- MgY3O in Pm-3m: r2SCAN+rVV10 density of states within about 0.4 eV of the Fermi level 0.588 states/eV per atom
- ordered Mg0.75Hg0.25O in C2/m: HSE06 calculated smallest direct gap 2.668 eV
- wurtzite ZnTe in P63mc, +1.8% shear strain between [1-100] and [11-20]: CHGNet 0.3.0 (machine-learned potential) energy relative to the unstrained cell 0.197 meV/atom, shear stress 0.128 GPa
- MgSnSe2 in P-3m1, fixed MgGeSe2 cell: r²SCAN mean distance to the nearest neighbour 2.741 Å, mean distance from the Sn site to its 6 nearest neighbours 2.929 Å
- L12 Pt3In in Pm-3m, uniaxially strained by +1.2% along [001]: HSE06 lowest optical phonon at the zone centre (negative if imaginary) 102.8 cm⁻¹
- TiMoC in Cm: OFR2 (remark: doubtful: it includes the strain energy of another functional's geometry) formation energy -0.56 eV per atom
- AgAuTe2 in C2/m: HISS (remark: doubtful: it relaxed to a cell whose proportions differ from the given one's by over 8%) lowest optical phonon at the zone centre (negative if imaginary) 30.99 cm⁻¹
- Cu2ZrCl6 in R-3: LDA shear modulus (Hill average) 10.95 GPa, Young's modulus (Hill average) 29.49 GPa, elastic constant C11 56.64 GPa, elastic constant C12 35.91 GPa, elastic constant C13 17.06 GPa
- CoPt2Cu in Pmmm: LDA (remark: without LO-TO splitting) highest zone-center phonon 247 cm⁻¹
- ordered ZrS1.5Se0.5 in C2/m: r2SCAN+D3(BJ)-ATM (remark: doubtful) electron effective mass 0.51 electron masses
- NiPt2Fe in P4/mmm: r2SCAN+rVV10 density of states within about 0.4 eV of the Fermi level 0.630 states/eV per atom, spin polarisation near the Fermi level -57.28 %, largest spin moment on one atom 3.486 μB
- Al2In2PAsSb2 in Fmm2, uniaxially strained by -1% along [100]: PBEsol calculated band gap 0.18 eV
- Mo5Al in P2/m: r²SCAN density of states within about 0.4 eV of the Fermi level 0.813 states/eV per atom
- Li3Sc3Ag3Al2Ga in Imm2, +1% isotropic strain within the (001) plane: r²SCAN lattice constant a 4.600 Å, lattice constant b 13.80 Å, lattice constant c 6.376 Å, density 4.946 g/cm³, mean distance to the nearest neighbour 2.778 Å, shortest distance from Ga to its first shell of neighbours 2.773 Å
- Fr2NbOF5 in I4mm, -4.5% uniaxial strain along [100]: r²SCAN volume 22.7 Å³ per atom
- TiRhAs in F-43m: PBEsol+SOC calculated smallest direct gap 1.720 eV
- Pt2CuSi in P4/mmm: r²SCAN volume 13.7 Å³ per atom
- Sc2Si3 in Fdd2: r²SCAN volume 16.5 Å³ per atom
- LiLuNiSn in F-43m, -1% isotropic strain within the (001) plane: OFR2 volume 16.1 Å³ per atom
- In4GaAs3Sb2 in R3m, at 6 gigapascals: r²SCAN change in volume -8.962 %
- Ta2NbAu in P4/mmm: TM density of states within about 0.2 eV of the Fermi level 0.896 states/eV per atom, mean Fermi velocity 3.708 10⁵ m/s
- CaTa2O6 in C2/m: DD-r2SCANH calculated band gap 7.10 eV; vs observed: CaTa2O6 (phase not stated): band gap 4.0 eV
- SnGeSTe in Cm: r²SCAN hole mass (harmonic mean over directions) 0.286 m_e
- Hf8Ir2AgAu in I4/mmm: BLYP (remark: doubtful: it includes the strain energy of another functional's geometry) energy of mixing from Hf4IrAu and Hf4IrAg in the P4/mmm structure -1.414 meV/atom
- CsYBiH in P3m1: HSE06 formation energy -0.56 eV per atom
- CaAlSnGe2 in Cm: PET-MAD-S 1.6 (machine-learned potential) (remark: doubtful) highest zone-centre vibration of the computed cell 274.9 cm⁻¹
- ordered Ba0.25Ca0.75Ge2 in R32, uniaxially strained by -1.5% along [0001]: HISS volume 24.4 Å³ per atom
- SrMg2As2 in P-3m1, fixed SrMg2P2 cell: WC calculated smallest direct gap 1.923 eV
- WP in P-6m2: PBEsol resistivity from phonons at 300 K (in the basal plane) 11.86 μΩ cm, resistivity from phonons at 300 K (along c) 7.080 μΩ cm, electron-phonon coupling constant λ 0.300, electrons' mean free path at 300 K 10.93 nm; vs observed: WP (Pnma): electron–phonon coupling constant 0.453 (single crystal, by McMillan's formula, McMillan formula); WP (orthorhombic MnP-type (B31), Pnma): resistivity 40 μΩ cm (single crystal, 295 K, four-probe resistivity)
- Y3Sc3RhSi2 in P-62m: r²SCAN density of states within about 0.2 eV of the Fermi level 1.081 states/eV per atom
- TiHfNbIr in F-43m: SevenNet-0 (machine-learned potential) lowest optical phonon at the zone centre (negative if imaginary) 87.70 cm⁻¹
- Mg4Mn4Si3Ge in I4mm, uniaxially strained by +1% along [110]: r²SCAN (remark: not the ground state; doubtful: the cells may be in different spin or electronic states, so their differences needn't come from the stated change; without LO-TO splitting) highest zone-center phonon 342 cm⁻¹